Crystal, Space group, System, Method, Remark, Result, experiment
trigonal N4RuW3, P3m1, -, PET-OMat-S (machine-learned potential), -, cell volume per atom 12 Å³ per atom, -
trigonal AuIn2Pd, P-3m1, -, DFT-LDA, doubtful: it includes the strain energy of another functional's geometry, enthalpy of formation -0.4 eV atom⁻¹, -
tetragonal Cd3LaLuSc, I4/mmm, constrained to the LaLuScAg3 lattice, r2SCAN meta-GGA, -, average nearest-neighbor distance 3.043 angstrom; mean distance between the Cd site and its first-shell neighbors 3.261 angstrom, -
rhombohedral CuPtSrZn, R3m, -, HSE06 hybrid DFT, -, lowest optical-branch frequency at the BZ center (negative for an imaginary mode) 68.94 cm^-1, -
tetragonal Cu2In2NiPdZr2, P-4m2, -, HSE12s, -, density of states within about 0.2 eV of the Fermi energy 0.292 states/eV per atom, -
tetragonal GaLi2O4V, I-4, -, DFT (PBEsol), -, lowest optical-branch frequency at the BZ center (negative for an imaginary mode) 185.8 cm^-1, -
orthorhombic PtY, Cmcm, -, SG4, -, "density of states within about 0.2 eV of the Fermi energy 0.688 states/eV per atom; mean carrier speed at the Fermi energy 4.701 10⁵ m/s; Drude ħω_p (rms average over x, y and z) 4.965 eV; direction-averaged ρλ 11.47 10⁻¹⁶ Ω m²", -
triclinic Sb2Se5Si2Te, P1, -, optPBE-vdW, -, enthalpy of formation -0.3 eV atom⁻¹, -
rhombohedral GaH6Y, R-3m, ε_biax = +2% in the (0001) plane, rVV10, -, cell volume per atom 9 Å³ per atom, -
orthorhombic Al3Ni2Ta, Cmmm, constrained to the Ti2TaAl3 lattice, r2SCAN meta-GGA, -, lowest optical-branch frequency at the BZ center (negative for an imaginary mode) 41.23 cm^-1, -
orthorhombic As3In4N, Pmm2, constrained to the In4NP3 lattice, r2SCAN meta-GGA, -, lowest optical-branch frequency at the BZ center (negative for an imaginary mode) 36.89 cm^-1, -
rhombohedral C3MoNbTa2, R3m, -, SevenNet-l3i5 (machine-learned potential), -, Voigt–Reuss–Hill shear modulus 94.95 GPa; Hill Young's modulus EH 253.6 GPa; single-crystal elastic constant C11 396.9 GPa; single-crystal elastic constant C12 196.9 GPa; single-crystal elastic constant C13 188.8 GPa; single-crystal elastic constant C33 370.6 GPa, -
tetragonal MoNbRhTa, P4mm, -, DFT (PBEsol), without LO-TO splitting, highest phonon wavenumber at q = 0 (without LO–TO splitting) 249 cm^-1, -
orthorhombic AsAuBP, Pmm2, -, DFT (PBEsol), -, cell volume per atom 16 Å³ per atom, -
HfAuGa, F-43m, -, MS2, -, computed lowest direct band-gap energy E_dir 0.875 eV, -
monoclinic lead dioxide, C2/m, [010] axis strained uniaxially by +3%, rev-vdW-DF2, -, density of states within about 0.2 eV of the Fermi energy 0.169 states/eV per atom, -
CsPbBr3, R-3c, -3% biaxial strain in the (0001) plane, evGW0@r²SCAN, -, computed band gap 3.1 eV, -
cubic AlGaV6, Pm-3, -, r2SCAN meta-GGA, -, density of states within about 0.2 eV of the Fermi energy 1.735 states/eV per atom, -
tetragonal BaBrCl, P4/nmm, -, SCAN, -, computed band gap 5.2 eV, -
trigonal BaNa2O2, P-3m1, -, DFT (PBEsol), -, zero-frequency electronic refractive index (directional average) 1.909; signed birefringence (nε − nω) -0.062, -
In2GaAlAs4, P-4m2, -, r2SCAN meta-GGA, -, ρ 5.095 g/cc; average nearest-neighbor distance 2.515 angstrom; lattice parameter along the a axis 4.163 angstrom; cell length c 11.78 angstrom; mean As-site bond distance (CN = 4) 2.551 angstrom, -
rhombohedral AlIn5Sb6, R3, -, PBEsol+D3(BJ), -, computed band gap 0.0 eV, -
rhombohedral Ge3Si5, R3m, [0001] axis strained uniaxially by +0.8%, DFT (PBEsol), -, strain energy per atom 0.685 meV atom⁻¹; uniaxial stress (tension positive) 1.306 GPa, -
tetragonal Hg5S4Se, I4/mmm, -, DFT (PBEsol), -, enthalpy of formation -0.1 eV atom⁻¹, -
orthorhombic SiTiZr, Fmmm, -, DFT (PBEsol), -, computed band gap 0.0 eV, -
cubic Ir3V, Pm-3m, P = 3 GPa, HSE06 hybrid DFT, -, cell volume per atom 14 Å³ per atom, Ir3V (Pm-3m) at ambient pressure: volume 13.83 Å³/atom (diffraction)
trigonal HfO6TiW, P312, -, DFT (PBEsol), -, density of states within about 0.2 eV of the Fermi energy 0.428 states/eV per atom; spin polarization P close to the Fermi level 52.97 %; largest local spin magnetic moment μ_spin 0.594 μB, -
hexagonal FI2Y, P6_3/mmc, ε_biax = -3% in the (11-20) plane, DD-RSH-CAM, -, computed lowest direct band-gap energy E_dir 4.228 eV, -
cubic gallium nitride, -, under +1.5% shear between [110] and [001], r2SCAN meta-GGA, without LO-TO splitting, highest phonon wavenumber at q = 0 (without LO–TO splitting) 551 cm^-1, unstrained GaN (F-43m): highest zone-centre phonon 552 cm⁻¹
cubic IK2O6Y, Fm-3m, ε_biax = +3% in the (001) plane, r2SCAN meta-GGA, -, lowest optical-branch frequency at the BZ center (negative for an imaginary mode) 104.0 cm^-1, -
orthorhombic Cu2S2Se2SiZn, Fmm2, ε_biax = -1% in the (001) plane, DFT (PBEsol), -, cell volume per atom 19 Å³ per atom, -
trigonal Mo2N4RuTi, P-3m1, -, SevenNet-0 (machine-learned potential), doubtful: the cell is unstable against strain in DFT, B0 360 GPa, -